First-principles data

* alpha-quartz GeO$_2$ (No. 152): rigid-ion Morse (force field) volume 16.6 Å3/atom; vs observed: volume 13.54 Å³/atom (298 K, diffraction)